formula; symmetry; method; remark; E_f [eV/atom]; expt.
Nb3Mo3IrAl; R3; MACE-MPA-0 (machine-learned potential); -; -0.26; -
ordered RbMgP0.5Sb0.5; P4mm; AM05; -; -0.60; -
ordered MgHfAs0.5P1.5; Pm; r²SCAN; -; -1.03; -
Lu4S2TeSeH4; C2/m; PET-OMAD-S (machine-learned potential); -; -1.24; -
AgCuTl2S4; I-42m; r²SCAN; -; -0.29; -
Mg2SiO4; Fd-3m; r²SCAN; -; -3.02; formation enthalpy -2133.2 kJ/mol (γ (spinel), 298 K, assessed from calorimetry and phase equilibria)
zincblende magnesium telluride; -; r²SCAN; -; -1.06; MgTe (P63mc): formation enthalpy -208 kJ/mol, or -1.08 eV/atom (powder, tabulated experimental enthalpy)
BaBS3; P1; SevenNet-0 (machine-learned potential); -; -1.14; -
K2PtSb2; Cmcm; HSE; -; -0.57; -
CaAgSb; F-43m; r²SCAN+D3(BJ); -; -0.75; -
Mg4BiSbN6; Cm; AM05; -; -0.30; -
Cd6S2SeTe3; P3m1; GGA-PBEsol; -; -0.46; -
CaCu2C2; Fddd; GGA-PBEsol; -; 0.62; -
ZrHfRu2; Fm-3m; AM05; -; -0.69; -
ordered Sn0.2Ge0.8; R3m; AM05; doubtful: it includes the strain energy of another functional's geometry; 0.04; -
PbB2HfSe6; R-3; DFT-LDA; -; -0.38; -